Calculated properties

SrCu$_{2}$O$_{2}$ [I4$_{1}$/amd] was studied in an independent-particle absorption spectrum (r2SCAN+rVV10, shifted to HSE06's gap), where its theoretical height of the onset of absorption above the band gap equals 0.02 eV, its birefringence at 589 nm equals 0.087 and its refractive index at 589 nm equals 2.37. Within an independent-particle absorption spectrum (r2SCAN, shifted to HSE06's gap), silver(I) orthoborate [R$\bar{3}$c] (gap: HSE06, wavelength: 589, thickness: 500) is found to have a theoretical height of the onset of absorption above the band gap of 0.86 eV, a refractive index at 589 nm of 2.23 and a birefringence at 589 nm of 0.132. Within an independent-particle absorption spectrum (r2SCAN, shifted to HSE06's gap), palladium phosphide sulfide [Pbcn] (gap: HSE06, wavelength: 1550, thickness: 500) is found to have a theoretical height of the onset of absorption above the band gap of 0.20 eV, a refractive index at 1550 nm of 3.36 and a birefringence at 1550 nm of 0.673. K2HgSnTe4 [I-42m] (gap: HSE06, wavelength: 589, thickness: 500) was studied in an independent-particle absorption spectrum (r2SCAN, shifted to HSE06's gap), where its theoretical height of the onset of absorption above the band gap equals 0.55 eV, its refractive index at 589 nm equals 3.56 and its birefringence at 589 nm equals 0.583. CdZnSe$_{2}$ [P$\bar{4}$m2] was studied in an independent-particle absorption spectrum (r2SCAN, shifted to HSE06's gap), where its theoretical height of the onset of absorption above the band gap equals 0.05 eV. Within an independent-particle absorption spectrum (r2SCAN, shifted to HSE06's gap), BaSrLuBiO$_{6}$ [Pc] (gap: HSE06, wavelength: 302, thickness: 500) is found to have a theoretical height of the onset of absorption above the band gap of 0.23 eV, a refractive index at 302 nm of 2.70 and a birefringence at 302 nm of 0.046. Within an independent-particle absorption spectrum (r2SCAN+D4, shifted to HSE06's gap), YSb$_{3}$Te$_{6}$ [R3m] is found to have a theoretical height of the onset of absorption above the band gap of 0.09 eV, a birefringence at 589 nm of 2.343 and a refractive index at 589 nm of 5.43. When MnFe2O4 (Fd-3m) is measured, the refractive index is 2.3 (jacobsite, at 589 nm). Within an independent-particle absorption spectrum (r2SCAN+U, shifted to HSE06's gap), spinel manganous ferrite [Fd$\bar{3}$m] (gap: HSE06, wavelength: 589, thickness: 30) is found to have a theoretical height of the onset of absorption above the band gap of 0.57 eV, a refractive index at 589 nm of 2.58 and a birefringence at 589 nm of 0.000. Within an independent-particle absorption spectrum (r2SCAN, shifted to HSE06's gap), Zn$_{2}$NiTa$_{2}$O$_{8}$ [C2/c] is found to have a theoretical height of the onset of absorption above the band gap of 0.45 eV, a birefringence at 589 nm of 0.030 and a refractive index at 589 nm of 2.05. Ca$_{2}$CdP$_{2}$ [Cmc2$_{1}$] was studied in an independent-particle absorption spectrum (r2SCAN, shifted to HSE06's gap), where its theoretical height of the onset of absorption above the band gap equals 0.22 eV. Cu2SiSe3 [Cc] (gap: own, wavelength: 589, thickness: 500) was studied in r²SCAN, where its theoretical height of the onset of absorption above the band gap equals 0.10 eV, its theoretical Kane energy of the transition across the least direct gap equals 1.85 eV, its refractive index at 589 nm equals 3.48 and its birefringence at 589 nm equals 0.374. Within r2SCAN+U, Co$_{3}$O$_{2}$(BO$_{3}$) ludwigite (gap: own, wavelength: 432, thickness: 500) is found to have a theoretical height of the onset of absorption above the band gap of 0.34 eV, a theoretical Kane energy of the transition across the least direct gap of 0.01 eV, a refractive index at 432 nm of 2.60 and a birefringence at 432 nm of 0.138. As measured, GaN (P63mc) has a refractive index of 2.35 (wurtzite, at 1000 nm). Within an independent-particle absorption spectrum (r2SCAN, shifted to HSE06's gap), wurtzite gallium mononitride [P6$_{3}$mc] is found to have a theoretical height of the onset of absorption above the band gap of 0.02 eV, a birefringence at 589 nm of 0.028 and a refractive index at 589 nm of 2.29. Al$_{2}$Te$_{5}$ [C2/m] was studied in an independent-particle absorption spectrum (r2SCAN, shifted to HSE06's gap), where its theoretical height of the onset of absorption above the band gap equals 0.49 eV, its birefringence at 589 nm equals 4.023 and its refractive index at 589 nm equals 5.34. When Ta2O5 (phase not stated) is measured, the refractive index is 2.24 (single crystal, at 514.5 nm). Within an independent-particle absorption spectrum (r2SCAN, shifted to HSE06's gap), ditantalum pentoxide [C2] is found to have a theoretical height of the onset of absorption above the band gap of 0.53 eV, a birefringence at 589 nm of 0.288 and a refractive index at 589 nm of 2.34. Within an independent-particle absorption spectrum (r2SCAN+rVV10, shifted to HSE06's gap), β-silver vanadium trioxide [Cm] is found to have a theoretical height of the onset of absorption above the band gap of 0.16 eV, a birefringence at 589 nm of 0.268 and a refractive index at 589 nm of 2.70. When MgWO4 (P2/c) is measured, the refractive index is 2.016 (at 1064 nm, middle principal value, prisms). wolframite-type magnesium wolframate (gap: HSE06, wavelength: 1000, thickness: 500) was studied in an independent-particle absorption spectrum (r2SCAN, shifted to HSE06's gap), where its theoretical height of the onset of absorption above the band gap equals 0.09 eV, its refractive index at 1000 nm equals 2.10 and its birefringence at 1000 nm equals 0.102. Ca$_{3}$PbS$_{4}$ [Pmmm] (gap: HSE06, wavelength: 589, thickness: 500) was studied in an independent-particle absorption spectrum (r2SCAN, shifted to HSE06's gap), where its theoretical height of the onset of absorption above the band gap equals 0.24 eV, its refractive index at 589 nm equals 2.69 and its birefringence at 589 nm equals 0.412. Y$_{3}$InSe$_{6}$ [Cmc2$_{1}$] was studied in an independent-particle absorption spectrum (r2SCAN, shifted to HSE06's gap), where its theoretical height of the onset of absorption above the band gap equals 0.34 eV, its birefringence at 589 nm equals 0.121 and its refractive index at 589 nm equals 2.86. Within an independent-particle absorption spectrum (r2SCAN, shifted to HSE06's gap), Mg$_{3}$ZnS$_{4}$ [P$\bar{4}$3m] is found to have a theoretical height of the onset of absorption above the band gap of 0.02 eV, a birefringence at 589 nm of 0.000 and a refractive index at 589 nm of 2.10. Within an independent-particle absorption spectrum (r2SCAN+rVV10, shifted to HSE06's gap), AgZn$_{2}$InSe$_{4}$ [Pmn2$_{1}$] (gap: HSE06, wavelength: 1550, thickness: 500) is found to have a theoretical height of the onset of absorption above the band gap of 0.08 eV, a refractive index at 1550 nm of 2.61 and a birefringence at 1550 nm of 0.034. Within an independent-particle absorption spectrum (r2SCAN, shifted to HSE06's gap), RbPbIO$_{6}$ [P312] is found to have a theoretical height of the onset of absorption above the band gap of 0.85 eV, a birefringence at 589 nm of 0.117 and a refractive index at 589 nm of 1.83. CaFeO$_{2}$ [P$\bar{4}$2$_{1}$m] (gap: own, wavelength: 589, thickness: 500) was studied in r2SCAN+U, where its theoretical height of the onset of absorption above the band gap equals 0.12 eV, its theoretical Kane energy of the transition across the least direct gap equals 1.23 eV, its refractive index at 589 nm equals 2.28 and its birefringence at 589 nm equals 0.211. Within an independent-particle absorption spectrum (r2SCAN, shifted to HSE06's gap), ZnBeTe$_{2}$ [I$\bar{4}$2d] is found to have a theoretical height of the onset of absorption above the band gap of 0.90 eV, a birefringence at 589 nm of 0.042 and a refractive index at 589 nm of 2.88. CdAlSbS [R3m] was studied in an independent-particle absorption spectrum (r2SCAN, shifted to G0W0's gap), where its theoretical height of the onset of absorption above the band gap equals 0.98 eV, its birefringence at 589 nm equals 0.067 and its refractive index at 589 nm equals 2.90. LiBiSi$_{2}$O$_{6}$ [C2/c] was studied in an independent-particle absorption spectrum (r2SCAN, shifted to HSE06's gap), where its theoretical height of the onset of absorption above the band gap equals 0.03 eV, its birefringence at 589 nm equals 0.085 and its refractive index at 589 nm equals 1.86. Within an independent-particle absorption spectrum (r2SCAN, shifted to r2SCAN+rVV10's gap), zinc indium selenide [I$\bar{4}$] is found to have a theoretical height of the onset of absorption above the band gap of 0.06 eV. Within an independent-particle absorption spectrum (r2SCAN, shifted to HSE06's gap), BiScO$_{4}$ [I4$_{1}$md] is found to have a theoretical height of the onset of absorption above the band gap of 0.76 eV. Within an independent-particle absorption spectrum (r2SCAN, shifted to HSE06's gap), CuPt-ordered GaAlAs$_{2}$ [R3m] (gap: HSE06, wavelength: 193, thickness: 500) is found to have a theoretical height of the onset of absorption above the band gap of 0.06 eV, a refractive index at 193 nm of 1.96 and a birefringence at 193 nm of 0.047. As measured, CuAlS2 (I-42d) has a refractive index of 2.4 (chalcopyrite). chalcopyrite copper aluminium disulphide [I$\bar{4}$2d] (gap: HSE06, wavelength: 589, thickness: 500) was studied in an independent-particle absorption spectrum (r2SCAN, shifted to HSE06's gap), where its theoretical height of the onset of absorption above the band gap equals 0.21 eV, its refractive index at 589 nm equals 2.46 and its birefringence at 589 nm equals 0.022. Within an independent-particle absorption spectrum (r2SCAN, shifted to HSE06's gap), Ca$_{3}$SbBO$_{3}$ [P6$_{3}$/mmc] is found to have a theoretical height of the onset of absorption above the band gap of 0.33 eV, a birefringence at 589 nm of 0.108 and a refractive index at 589 nm of 2.43. CuMnVO$_{4}$ [Cmcm] (gap: HSE06, wavelength: 589, thickness: 500) was studied in an independent-particle absorption spectrum (r2SCAN+U, shifted to HSE06's gap), where its theoretical height of the onset of absorption above the band gap equals 0.10 eV, its refractive index at 589 nm equals 2.67 and its birefringence at 589 nm equals 0.684.